## Fe$_6$PtMn [P4/mmm]
DFT-LDA results
remark: doubtful: it includes the strain energy of another functional's geometry
formation energy: -0.01 eV per atom

## SnZrO$_4$ [Pnc2]
PET-OMat-S (machine-learned potential) results
volume: 12.6 Å³ per atom

## PtHfS$_4$ [P2/m], +2% equibiaxial strain in (100), other strain components zero
PBE+D3(BJ) results
energy relative to the unstrained cell: 7.292 meV/atom
mean in-plane stress, positive in tension: 3.045 GPa

## AlGa$_3$P$_4$ [Amm2]
DFT (PBE) results
lattice constant a: 3.895 Å
lattice constant b: 7.789 Å
lattice constant c: 11.01 Å
density: 3.580 g/cm³
mean distance to the nearest neighbour: 2.383 Å
shortest distance from Al to its first shell of neighbours: 2.380 Å

## L12 Ni$_3$Mn [Pm$\bar{3}$m], (111) biaxial strain, ε = -0.5%
DFT (PBE) results
net magnetic moment: 1.14 μB per atom
measured: unstrained Ni3Mn (Cu3Au type, Pm-3m): saturation moment per atom = 1.1 μB (0 K, ordered state)

## Ge$_5$Si [Imm2], +1.5% equibiaxial strain in (001), other strain components zero
DFT (r2SCAN) results
hole mass (harmonic mean over directions): 0.071 m_e
energy relative to the unstrained cell: 5.440 meV/atom
mean in-plane stress, positive in tension: 2.516 GPa

## Zr$_2$SrPbO$_6$ [Cm]
MACE-MPA-0 (machine-learned potential) results
lowest optical phonon at the zone centre (negative if imaginary): 32.07 cm⁻¹

## Hg$_3$Mn [P4/mmm]
PET-OMat-S (machine-learned potential) results
elastic constant C11: 51.41 GPa
elastic constant C12: 54.12 GPa
elastic constant C13: 54.18 GPa
elastic constant C33: 51.44 GPa
elastic constant C44: 12.77 GPa
highest zone-centre vibration of the computed cell: 95.08 cm⁻¹

## Pb$_2$SiSe$_4$ [P2$_1$/c], +3% uniaxial deformation along [001], cell otherwise fixed
DFT (PBE) results
calculated band gap: 1.85 eV

## Ga3AlP3As [R3m]
mBJ results
mean electron effective mass: 0.37 electron masses

## altaite (PbTe)
DFT-LDA results
shear modulus (Hill average): 29.88 GPa
Young's modulus (Hill average): 74.58 GPa
elastic constant C11: 139.6 GPa
elastic constant C12: 4.22 GPa
elastic constant C44: 16.03 GPa
Poisson's ratio (Hill average): 0.248
measured: shear modulus = 22 GPa (cubic, 293 K, polycrystal average from single-crystal data), Young's modulus = 56 GPa (cubic, polycrystal, 293 K, isotropic average from single-crystal data), C11 = 105.3 GPa (single crystal, 300 K), C12 = 7.64 GPa (altaite, 298 K), C44 = 13.43 GPa (single crystal, 303.2 K), Poisson's ratio = 0.27 (cubic, 293 K, polycrystal average from single-crystal data)

## Sn2Si3 [R3m]
PET-OMat-S (machine-learned potential) results
volume: 26.3 Å³ per atom